shcherbinaite (V2O5), uniaxial strain ε = +1.5% along [010] by HSE (remark: doubtful: it relaxed to a cell whose proportions differ from the given one's by over 8%; without LO-TO splitting) -> ω_max(Γ) 1134 1/cm; vs measured: unstrained V2O5 (Pmmn): highest zone-centre phonon 992 cm⁻¹ (Raman spectroscopy)
Bi2Ti4O11 in C2/m, -1% uniaxial strain along [010] by HSE (remark: without LO-TO splitting) -> ω_max(Γ) 918 1/cm
PdMnHf2 in Fm-3m, no. 225 by GGA-PBEsol (remark: without LO-TO splitting) -> ω_max(Γ) 182 1/cm
AlVO4 in F-43m, +2% biaxial strain in the (001) plane by BLYP+U (remark: without LO-TO splitting) -> ω_max(Γ) 984 1/cm
NaHSe in R-3m by MACE-MPA-0 (machine-learned potential) (remark: without LO-TO splitting) -> ω_max(Γ) 2381 1/cm
Au5Mn in Cmmm, no. 65 by r²SCAN (remark: without LO-TO splitting) -> ω_max(Γ) 164 1/cm
SrInO6I in P312 by HSE (remark: without LO-TO splitting) -> ω_max(Γ) 727 1/cm
HfPbSc2O6 in R3, no. 146 by HSE (remark: without LO-TO splitting) -> ω_max(Γ) 674 1/cm
WKCsO2F4 in Cm, no. 8 by GGA-PBEsol (remark: without LO-TO splitting) -> ω_max(Γ) 858 1/cm
ordered CdS0.25Se0.75 in R-3m, no. 166 by PET-OMat-S (machine-learned potential) (remark: without LO-TO splitting) -> ω_max(Γ) 208 1/cm
CuKH2 in C2/m, no. 12, +3% strain along [001], no Poisson relaxation by GGA-PBEsol (remark: without LO-TO splitting) -> ω_max(Γ) 1377 1/cm
PbSn in R-3m, -1% uniaxial strain along [1-100] by r²SCAN (remark: without LO-TO splitting) -> ω_max(Γ) 163 1/cm